First-principles data

MACE-MPA-0 (machine-learned potential) predicts that CdInS₂Cl in P2/m, no. 10 has a formation energy from the elements of -0.59 eV/atom.
GGA-PBE predicts that Cu₂CdZnO₄ in Pm, no. 6 has a formation energy from the elements of -0.76 eV/atom.
DFT-LDA gives MnRuCo₂Ge₂ in P-3m1, no. 164 (remark: doubtful: it includes the strain energy of another functional's geometry) a formation energy from the elements of -0.15 eV/atom.
r²SCAN gives a 2D sheet of VPt₂Te₆ (remark: doubtful: it includes the strain energy of another functional's geometry) a formation energy from the elements of -0.38 eV/atom.
GGA-PBEsol predicts that beta-Si₃N₄ in P6₃/m, no. 176 (P63 starting geometry) has a formation energy from the elements of -1.17 eV/atom. Experiment gives it a formation enthalpy of -828 kJ/mol (powder, 298.15 K, fluorine combustion calorimetry).
rev-vdW-DF2 gives PbSnBr₆ in P312, no. 149 a formation energy from the elements of -0.97 eV/atom.
GGA-PBEsol gives Ga₃ScO₆ in Cm, no. 8 a formation energy from the elements of -2.37 eV/atom.
r²SCAN predicts that LiAuSe in P6₃/mmc, no. 194 has a formation energy from the elements of -0.55 eV/atom.
GGA-PBE gives CsPbIF₂ in P4/mmm, no. 123 a formation energy from the elements of -1.93 eV/atom.
SevenNet-l3i5 (machine-learned potential) gives CdZn₄Se₃Te₂ in R3m, no. 160 a formation energy from the elements of -0.57 eV/atom.
GGA-PBE gives WGe2SiO8 in P3 (remark: doubtful: it includes the strain energy of another functional's geometry) a formation energy from the elements of -1.85 eV/atom.
PBEsol+D3(BJ) predicts that chalcopyrite CuGaTe₂ in I-42d, no. 122 has a formation energy from the elements of -0.07 eV/atom. In experiments on it, the formation enthalpy is -168.2 kJ/mol.
r²SCAN predicts that MnFe₂CoNi₈ in Pmm2, no. 25 (remark: doubtful: it includes the strain energy of another functional's geometry) has a formation energy from the elements of -0.15 eV/atom.
optB86b-vdW predicts that Ti₂Si₃C₃Sn₂ in R3m, no. 160 (remark: doubtful: it includes the strain energy of another functional's geometry) has a formation energy from the elements of 0.30 eV/atom.
GGA-PBE predicts that PrNi₂Sn₃ in Cmcm, no. 63 has a formation energy from the elements of -0.28 eV/atom.
GGA-PBE predicts that CdZnP₄ in F222, no. 22 has a formation energy from the elements of -0.16 eV/atom.
MACE-MPA-0 (machine-learned potential) predicts that Ti2Sn3O10 in P-421m has a formation energy from the elements of -2.35 eV/atom.
MACE-MPA-0 (machine-learned potential) predicts that spinel CdAl₂Se₄ has a formation energy from the elements of -0.78 eV/atom.
GGA-PBEsol gives K2WAgCl6 in Fm-3m a formation energy from the elements of -1.03 eV/atom.
DFT-LDA gives Hf₂TiTe₆ in P-3m1, no. 164 (remark: doubtful: it includes the strain energy of another functional's geometry) a formation energy from the elements of -0.76 eV/atom.
PET-OMat-S (machine-learned potential) gives Ru3Cu3Al2 in R-3m a formation energy from the elements of -0.09 eV/atom.
r²SCAN predicts that TiWAl₆ in P4/mmm, no. 123 has a formation energy from the elements of -0.32 eV/atom.
GGA-PBE gives InAlPBi in P3m1, no. 156 a formation energy from the elements of -0.02 eV/atom.
GGA-PBEsol gives In₂AuSb₃ in P-3m1, no. 164 a formation energy from the elements of -0.03 eV/atom.